Computed values

- rhombohedral SnTiN₂ in R-3m, under 7.5 GPa: r2SCAN volume 11.8 Å³ per atom
- tetragonal gadolinium antimonide in I4/mmm: revPBE net magnetic moment 0.00 μB per atom
- h-boron nitride, +3.6% uniaxial deformation along [1-100], cell otherwise fixed: GFN1-xTB (tight binding) theoretical smallest direct gap 3.212 eV [expt.: BN (hexagonal (h-BN), P63/mmc): smallest direct gap 6.4 eV (film, 300 K, photocurrent spectroscopy)]
- monoclinic MoRu₂HfO₈ in P2/m: SevenNet-l3i5 (machine-learned potential) shear modulus (Hill average) 65.43 GPa, Young's modulus (Hill average) 176.8 GPa
- rhombohedral SiSn in R-3m: GW (G0W0@PBE) theoretical band gap 0.81 eV
- Sn2CSi in R3m, +1% biaxial strain in the (0001) plane: PBE volume 22.2 Å³ per atom
- GeSi7 in Pm, +1.2% uniaxial strain along [001]: PBEsol energy relative to the unstrained cell 1.453 meV/atom, uniaxial stress, positive in tension 1.914 GPa
- In2GeSiO7 in Cm: r2SCAN theoretical band gap 2.87 eV
- trigonal GeSi₃ in P3m1, (10-10)-plane biaxial strain: +2%, cell clamped out of plane: LDA lowest optical phonon at the zone centre (negative if imaginary) 90.04 cm⁻¹
- Al5P2As3 in R3m: PBE hole mass (harmonic mean over directions) 0.282 m_e, shear modulus (Hill average) 42.60 GPa, Young's modulus (Hill average) 107.0 GPa, elastic constant C11 137.8 GPa, elastic constant C12 45.01 GPa
- WO3 in Pm-3m: SevenNet-0 (machine-learned potential) (remark: without LO-TO splitting) highest zone-center phonon frequency 593 cm⁻¹
- tetragonal VTaS₅ in I4mm, under 3 GPa: PBE volume 29.4 Å³ per atom
- trigonal Cu₃NiPt₂ in P-3m1: EAM (force field) volume 12.5 Å³ per atom
- cubic SnZrSrBaO₆ in F-43m, -1.2% isotropic strain within the (001) plane: SevenNet-l3i5+D3(BJ) (machine-learned potential) energy relative to the unstrained cell 4.440 meV/atom, mean in-plane stress, positive in tension -4.212 GPa
- orthorhombic Pb₈S₂Se₃Te₃ in Pmm2, +1% strain applied along the [001] axis: GFN1-xTB (tight binding) volume 28.1 Å³ per atom
- RbNa5S6 in Amm2: WC theoretical smallest direct gap 1.545 eV
- Ge3HfTi2O9 in P4mm: LDA hole mass (harmonic mean over directions) 0.714 m_e
- cubic RhMn₃N in Pm-3m, under 6 GPa: PBE+rVV10L theoretical band gap 0.00 eV
- tetragonal Cs₂ClBr in P4mm: PET-OMAD-S (machine-learned potential) shear modulus (Hill average) 9.58 GPa, Young's modulus (Hill average) 24.10 GPa, elastic constant C11 33.27 GPa, elastic constant C12 8.16 GPa, elastic constant C13 8.25 GPa, elastic constant C33 33.69 GPa
- trigonal MoNbN₂ in P-3m1, using the WMoN₂ cell parameters: r2SCAN density of states within about 0.2 eV of the Fermi level 0.383 states/eV per atom, mean Fermi velocity 6.281 10⁵ m/s
- rhombohedral SnGe in R3m, +0.5% isotropic strain within the (0001) plane: PBEsol density of states within about 0.2 eV of the Fermi level 0.124 states/eV per atom, energy relative to the unstrained cell 0.389 meV/atom, mean in-plane stress, positive in tension 0.488 GPa
- rhombohedral HfZnO₃ in R3c, +2% isotropic strain within the (11-20) plane: PBEsol mean electron effective mass 0.37 electron masses
- monoclinic SnGeSi₁₀ in Cm, -3% isotropic strain within the (100) plane: HSE06@PBE theoretical smallest direct gap 1.291 eV
- cubic LaTi₃B in Pm-3m: MACE-MPA-0 (machine-learned potential) volume 18.9 Å³ per atom